Calculated properties

potassium metaniobate (No. 148) by r2SCAN+D3(BJ)-ATM -> volume per atom 15 A^3/atom [expt.: KNbO3 (P4mm): volume 12.98 Å³/atom (diffraction)]
SnPbZrTiO6 (Imm2) by DFT (r2SCAN) (remark: doubtful: it includes the strain energy of another functional's geometry) -> E_f -2.6 eV atom⁻¹
ordered Si0.5Ge0.5 (No. 119), +3% strain along [110], no Poisson relaxation by DFT (r2SCAN) -> lowest zone-centre optic mode frequency (negative when imaginary) 92.65 cm-1
Al4PN2Sb (No. 25) by hybrid DFT (HSE06) -> calculated energy band gap 0.0 eV
ordered Mg0.4Zn0.6O (No. 160) by DFT (r2SCAN) -> harmonic mean of the directional hole effective masses 0.860 m0
AgCu3O2 (No. 64), uniaxial strain ε = -2% along [100] by DFT-PBEsol -> unit cell dimension a 5.616 Å, cell parameter along the c axis 8.524 Å, density ρ 6.634 g/cc, mean nearest-neighbour distance 1.875 Å, shortest bond length from Cu to its first coordination sphere 1.818 Å, longest Cu–X distance (X = first-shell neighbor) 1.818 Å
simple cubic germanium by DFT-PBEsol -> average DOS within approximately ±0.4 eV of the Fermi level 0.480 states/eV per atom
InGaAlP3 (No. 156) by GFN1-xTB (tight binding) -> volume per atom 23 A^3/atom
ordered W0.5Mo0.5Se2 (No. 187) by GLLB-SC -> harmonic mean of the directional hole effective masses 0.928 m0
Sr3ZrHf2O9 (No. 123) by revPBE -> calculated lowest direct band-gap energy E_dir 3.847 eV
Ta4VN5 (No. 187), +0.8% equibiaxial strain in (0001) by MACE-MPA-0 (machine-learned potential) -> volume per atom 11 A^3/atom
SnBiSbTe4 (No. 160) by rev-vdW-DF2 -> average DOS within approximately ±0.2 eV of the Fermi level 0.260 states/eV per atom
AlBP2 (C2/m) by vdW-DF-C09 -> calculated energy band gap 0.0 eV
cadmium diiodide, two-dimensional crystal by DFT-PBEsol -> electron affinity (EA) 3.6 eV
Tl2CoGaF7 (No. 74) by DFT (r2SCAN) -> maximum site-projected spin moment 2.780 μB
ordered Sc0.8In0.2N (No. 12), +1.6% strain along [001], no Poisson relaxation by PET-OMat-S+D3(BJ) (machine-learned potential) -> strain energy 3.532 meV/atom, σ (uniaxial, tension positive) 6.094 GPa